compound & space group & case & functional & result & experiment \\
\hline
LaS2 & Pnma & - & HSE06 & volume per atom 23.1 A^3/atom & volume = 22.93 Å³/atom (diffraction) \\
Hg₂ZnSeTe₂ & #8 & (010) surface, 4.4 Å thin film & PBEsol & γ_surf 0.18 J/m² & - \\
ordered AlP₀.₂As₀.₈ & #44 & - & PET-MAD-S 1.6 (machine-learned potential) & volume per atom 22.4 A^3/atom & - \\
In₅GaSe₃S₃ & #8 & sheet, number of layers: 1 & rVV10 & valence band maximum below the vacuum level 6.22 eV & - \\